Simulation summary

In experiments on Fe2B (I4/mcm), the saturation moment per atom is 1.27 μB (CuAl2 type). Calculations on tetragonal Fe2B (I4/mcm) with vdW-DF3-opt2 yield a magnetization M of 1.16 μ_B/atom.
As measured, SbSeI (Pnma) has a formation enthalpy of -22.3 kcal/mol (vapour pressure measurement). Calculations on SbSeI (antimony selenide iodide) (Pnma, no. 62) with PBEsol yield a heat of formation of -0.32 eV per atom.
Calculations on xenotime ytterbium orthophosphate with revPBE+D3 (remark: the same as without the splitting, since it is a metal in revPBE+D3) yield a top Γ-point phonon frequency ν_max with the long-range dipole-dipole (LO-TO) correction of 1019 cm⁻¹.
Calculations on Mo4Y2O15 (P21/c, no. 14) with r²SCAN0 yield a heat of formation of -2.55 eV per atom.
Experiment gives SmS (Fm-3m) a = 5.97 Å (rocksalt, semiconducting phase). Calculations on NaCl-type samarium monosulphide (4f electrons treated as valence) with BLYP yield a lattice constant a of 5.954 angstrom.
Calculations on tetragonal cadmium diphosphide with r²SCAN0 yield a static ε_r of 9.4.
Calculations on barite (barium sulphate) with PBE0 yield an elastic modulus C33 of 101 GPa, an elastic modulus C44 of 4.1 GPa and an elastic modulus C66 of 19.7 GPa.
In the lab, Al2Fe3Si4 (Cmcm) shows a = 3.669, b = 12.385, c = 10.147 Å (293 K, diffraction, on the paper's own axes). Calculations on Al2Fe3Si4 (Cmcm, no. 63) with optB88-vdW yield a lattice constant a of 3.650 angstrom, a b of 12.246 angstrom and a unit-cell parameter c of 10.114 angstrom.
With HSE06+D3, we obtain for tetragonal iron monotelluride (remark: D3 may have made this false; in its own antiferromagnetic order) a magnetization M of 0.00 μ_B/atom.
Experimentally, FeCr2O4 (Fd-3m) has a volume of 10.50 Å³/atom (diffraction). With PET-OMATPES (a learned potential that was trained on r²SCAN), at its own relaxed structure and not DFT's, we obtain for FeCr2O4 (iron(II) chromite) (Fd-3m, no. 227) a volume per atom of 10.5 Å3/atom.
Measurements on Mg3Bi2 (P-3m1) find a bulk modulus of 37 GPa (trigonal CaAl2Si2-type, 300 K, equation of state fit to powder XRD). Calculations on trigonal trimagnesium dibismuthide with PBE0 yield a bulk modulus B_0 of 41 GPa.
Experiment gives RbH (Fm-3m) a volume of 27.50 Å³/atom (diffraction). With vdW-DF2, we obtain for rock-salt RbH (Fm-3m) a volume per atom of 27.5 Å3/atom.
When EuSe2 (I4/mcm) is measured, a = 6.396, c = 7.859 Å (tetragonal, single crystal, 273 K, single-crystal X-ray diffraction). Calculations on EuSe2 (europium diselenide) (I4/mcm, no. 140) with optB86b-vdW yield a lattice constant a of 6.328 angstrom and a unit-cell parameter c of 7.570 angstrom.
Measurements on ScIr2 (Fd-3m) find a volume of 16.53 Å³/atom (diffraction). With PBE, we obtain for C15 ScIr2 (Fd-3m) a volume per atom of 16.9 Å3/atom.
Calculations on alpha-nickel monosulfide (P63/mmc, no. 194) with HSE06+D3 (remark: D3 may have made this false) yield a theoretical E_g (direct) of 2.50 eV.
Experimentally, BeBr2 (Ibam) has a formation enthalpy of -355.6 kJ/mol (298 K). Calculations on SiS2-type beryllium dibromide with r²SCAN-L yield a heat of formation of -1.09 eV per atom.
When Cr23C6 (Fm-3m) is measured, the formation enthalpy is -0.13 eV/atom (298 K). With BEEF-vdW, with its ensemble's spread, we obtain for Cr23C6 (Fm-3m) a heat of formation of -0.04 eV per atom.
Calculations on CoGa2O4 (Imma) with revPBE+D3 (remark: D3 may have made this false; in its own antiferromagnetic order) yield a magnetization M of 0.00 μ_B/atom.
With SCAN, we obtain for mercury thioindate thiospinel a heat of formation of -0.61 eV per atom.
Experiment gives Ag2KPS4 (I-42m) an optical gap of 2.92 eV (at an unstated temperature, from a Tauc plot). With G0W0 and the Bethe-Salpeter equation, for the lowest exciton, which may be dark or indirect, we obtain for Ag2KPS4 (I-42m, no. 121) (using the r²SCAN-relaxed structure) (remark: estimated for the indirect exciton, with the direct one at 2.99 eV) a theoretical optical gap of 2.26 eV.
In the lab, FeTe2 (Pnnm) shows a volume of 21.44 Å³/atom (diffraction). With HSE06, we obtain for marcasite iron ditelluride a volume per atom of 21.2 Å3/atom.
With PBE, we obtain for RTP (RTP) a bulk modulus B_0 of 78 GPa.
Experiment gives Ni3Fe (Pm-3m) a saturation moment per atom of 1.22 μB (single crystal, 300 K, atomically ordered, volume magnetization). With vdW-DF3-opt2, we obtain for L12 Ni3Fe a magnetization M of 1.19 μ_B/atom.
Calculations on OsCa3LiO6 (R-3c, no. 167) with HSE06+D3 yield a theoretical E_g (direct) of 2.66 eV.
With PBE0, we obtain for Er-211 (Er-211) (remark: 4f levels left out) a theoretical E_g (direct) of 4.56 eV.
In the lab, Al2Lu (Fd-3m) shows a = 7.742 Å (powder XRD). With SCAN, we obtain for cubic Laves phase Al2Lu a lattice constant a of 7.683 angstrom.
With PBE+D3, we obtain for FePS3 (iron thiophosphate) (C2/m, no. 12) (remark: D3 may have made this false) a heat of formation of -0.33 eV per atom.
In the lab, CaSe (Fm-3m) shows a zone-centre TO phonon of 168 cm⁻¹. Calculations on rock-salt CaSe (Fm-3m) with r²SCAN+rVV10 yield a zone-centre transverse optical phonon frequency of 186 cm⁻¹.
Experimentally, NiSc (Pm-3m) has a volume of 15.94 Å³/atom (diffraction). With PET-OMat (a learned potential that was trained on PBE), at its own relaxed structure and not DFT's, we obtain for NiSc (Pm-3m, no. 221) a volume per atom of 15.8 Å3/atom.
Measurements on CdCr2Se4 (Fd-3m) find a = 10.755 Å (spinel). Calculations on spinel CdCr2Se4 (Fd-3m) with PBEsol yield a lattice constant a of 10.676 angstrom.
With PBEsol, we obtain for YCsTe3O8 (R-3, no. 148) a theoretical E_g (direct) of 3.38 eV.
As measured, Na (Im-3m) has a bulk modulus of 6.4 GPa (298 K, isothermal). Calculations on body-centered cubic elemental sodium with PBEsol, Reuss's bound at 300 K, on the crystal relaxed again in that yield a bulk modulus B_0 of 7 GPa.